DFT results

1. intermetallic RhCo6 (C2/m, monoclinic): PET-OMat-S (machine-learned potential) heat of formation 0.0 eV atom⁻¹
2. intermetallic LiNi5 (R32, rhombohedral), ferromagnetic configuration: TM electronic DOS in a window of about ±0.4 eV centered on the Fermi energy 1.214 states/eV per atom, spin polarization near E_F -62.80 %, highest spin magnetic moment among all atomic sites 0.624 μ_B
3. ScBiO3 (Pm-3m): DFT-r2SCAN cell volume per atom 13 Å3/atom [measured: ScBiO3 (C2): volume = 13.73 Å³/atom (diffraction)]
4. C18H10Cl2N2O4 (P21/c, monoclinic), under an applied pressure of 6 GPa: r2SCAN+D3(BJ) (remark: without LO-TO splitting) ω_max(Γ) 3307 cm^-1
5. intermetallic HfCuPb (P63/mmc, hexagonal): PET-OMat-S (machine-learned potential) VRH shear modulus G 36.79 GPa, polycrystalline Young's modulus (Hill) 98.40 GPa, C11 140.0 GPa, C12 90.07 GPa, C13 75.51 GPa, C33 145.2 GPa
6. Li2BeSnSe4 (lithium beryllium tin selenide) (I-4, tetragonal), under an applied pressure of 1 GPa: DFT (LDA) harmonic average of the effective mass of holes over crystal directions 0.468 m_e
7. In4GaB2P7 (Imm2): DFT-HSE06 calculated E_g (direct) 0.980 eV
8. epsilon-molybdenum trioxide, under biaxial strain of -0.5% in the (001) plane: rev-vdW-DF2 median optical transition energy 5.173 eV, energy difference ΔE with respect to the unstrained lattice 0.525 meV atom⁻¹, half-trace of the in-plane stress tensor (compression negative) -1.189 GPa
9. TiBi2FeO6 (R-3), -3% biaxial strain in the (0001) plane: DFT-r2SCAN a-axis length 5.562 Å, c-axis length 13.41 Å, ρ_calc 8.562 g/cm^3, average nearest-neighbour interatomic distance 2.043 Å, shortest center-to-vertex distance in the Fe coordination polyhedron 2.068 Å, d_max from Fe to its first coordination shell 2.073 Å
10. C4H12Si (Pnma, orthorhombic), under an applied pressure of 4 GPa: DD-r2SCANH calculated band gap E_g 9.9 eV
11. cubic WSnO4: DFT-r2SCAN effective mass of electrons 4.34 m_e
12. intermetallic Cu3Ni3Sn2 (Pm, monoclinic): DFT-r2SCAN a-axis length 4.682 Å, lattice parameter b 4.280 Å, c-axis length 5.267 Å, ρ_calc 9.504 g/cm^3, average nearest-neighbour interatomic distance 2.586 Å, β angle of the conventional unit cell 90.47 °
13. CH7N7O4 (Pc, monoclinic), under biaxial strain of +2.4% in the (001) plane: r2SCAN+D4 (remark: doubtful) harmonic average of the effective mass of holes over crystal directions 4.912 m_e
14. Au2CdGeSe3Te (Cm, monoclinic): DFT-r2SCAN cell volume per atom 27 Å3/atom
15. VFeIrNi (Pmmm), -1% biaxial strain in the (001) plane: PBEsol+SOC (remark: doubtful) net magnetization 0.4 μ_B/atom
16. sodium chromate (R-3, rhombohedral), under biaxial strain of +1% in the (0001) plane: DFT (LDA) calculated E_g (direct) 2.910 eV